First-principles data

[GGA-PBEsol] Ta₂Co₃Cu₃ [Cm, #8], (010) face, 5.4 Å film: mean nearest-neighbor separation = 2.452 angstrom, film thickness (nucleus to nucleus) = 3.591 angstrom, shortest interatomic distance d_min = 2.388 angstrom
[HSE06+D3(BJ)] Mo2WZrS6Te2 [Cm] (remark: doubtful: it includes the strain energy of another functional's geometry): E_mix (ref. W₃ZrS₆Te₂ and Mo₃ZrS₆Te₂, both Imm2) = 5.926 meV per atom
[r²SCAN] Pd₄Cu₅ [Immm, #71], neutral Pd monovacancy (V_Pd), 27-atom cell: mean radial displacement of the defect's first coordination shell (positive outward) = -0.037 angstrom, largest host-atom relaxation distance = 0.093 angstrom
[GGA-PBEsol] NdAgSn [P63mc]: volume = 24.5 Å^3/atom
[GGA-PBEsol] Rb4ZnCdPbSn [Cm] (remark: doubtful: the gap is so narrow that the bands may be inverted): effective mass of electrons = 0.35 m₀
[DFT-LDA] β-NiAl: density of states within about 0.4 eV of the Fermi energy = 0.448 states/eV per atom
[HSE] melilite-type Sr₂MnGe₂O₇, neutral O monovacancy (V_O) (site 3 of 3), 48-atom cell: calculated largest energy gap near the Fermi level = 3.181 eV, calculated ε(lowest unoccupied) − ε(highest occupied) = 3.181 eV, total spin magnetic moment of the cell = 20 μ_B, largest local magnetic moment (spin contribution) = 4.278 μ_B [measured: undoped Sr2MnGe2O7 (P-421m): band gap 3.5 eV (powder, diffuse reflectance)]
[r²SCAN] ordered Ga₀.₇Al₀.₃ [C2/m, #12], (100) face, 22.2 Å film (remark: doubtful): density of states within about 0.2 eV of the Fermi energy = 0.338 states/eV per atom
[r²SCAN] MgTe₂ [Pnnm, #58], (010) face, 7.0 Å film: surface energy per unit area = 0.29 J/m²
[rVV10] TiPdTe₄ [P-3m1, #164]: density of states within about 0.4 eV of the Fermi energy = 0.702 states/eV per atom
[DFT-LDA] Cu2In2Sb [C2/m], (100) surface, 12.8 Å film: work function Φ = 4.32 eV
[vdW-DF-cx] CaAgAsO₄ [I-4, #82], Sr-on-Ca substitution (Sr_Ca), 1 in 4 (remark: doubtful: it includes the strain energy of another functional's geometry): substitutional energy = 0.05 eV
[GGA-PBEsol] Ba2Pt6BGe [R-3m], Cl substituting for B, 1 in 4: unit-cell parameter a = 6.187 angstrom, c-axis lattice parameter = 17.82 angstrom, mean dopant–neighbour distance over the 6 closest atoms = 2.602 angstrom, per-atom volume change ΔV/V_0 = 3.671 %
[r²SCAN] BeCd₄S₅ [I-4, #82]: unit-cell parameter a = 8.929 angstrom, c-axis lattice parameter = 5.695 angstrom
[WC] ordered La₃GeTe₁.₅S₀.₅ [P-1, #2], neutral La interstitial (Laᵢ), 36-atom cell: density of states within about 0.4 eV of the Fermi energy = 0.470 states/eV per atom
[vdW-DF2] AuCu₂Sn₃ [P6₃/mmc, #194], neutral Au on the Cu site (Au_Cu), 36-atom cell: density of states within about 0.4 eV of the Fermi energy = 0.313 states/eV per atom
[HSEsol] ZrNiGe [P63mc], (10-10) surface, 14.1 Å film (remark: doubtful: it includes the strain energy of another functional's geometry): surface energy per unit area = 2.58 J/m²
[GGA-PBEsol] Fe₁₅Co [Pm-3m, #221], neutral Fe monovacancy (V_Fe) (site 1 of 4), 32-atom cell: density of states within about 0.4 eV of the Fermi energy = 0.961 states/eV per atom, spin polarisation of the electronic states near the Fermi level = 25.99 %, total spin magnetic moment of the cell = 66.42 μ_B, largest local magnetic moment (spin contribution) = 2.354 μ_B
[DFT-LDA] Ag2V3S6Te [P-62m]: density of states within about 0.4 eV of the Fermi energy = 0.451 states/eV per atom
[TM] Cs₂CuMnI₂Cl₄ [Fmmm, #69] (remark: doubtful: it includes the strain energy of another functional's geometry): enthalpy of formation = -1.30 eV per atom
[GGA-PBEsol] Ru₄Co₅ [I4/mmm, #139]: density of states within about 0.4 eV of the Fermi energy = 1.377 states/eV per atom, spin polarisation of the electronic states near the Fermi level = -2.40 %, largest local magnetic moment (spin contribution) = 0.771 μ_B
[GGA-PBEsol] In₂Te, film with its surfaces parallel to the (100) planes, about 9 Å thick, with Ag for the outermost In: calculated VBM–CBM gap = 0.00 eV
[rVV10] PbAtI [Cm, #8]: volume = 44.0 Å^3/atom
[optPBE-vdW] beta-LiSn [I41/amd], (001) surface, 4.3 Å film: density of states within about 0.2 eV of the Fermi energy = 0.567 states/eV per atom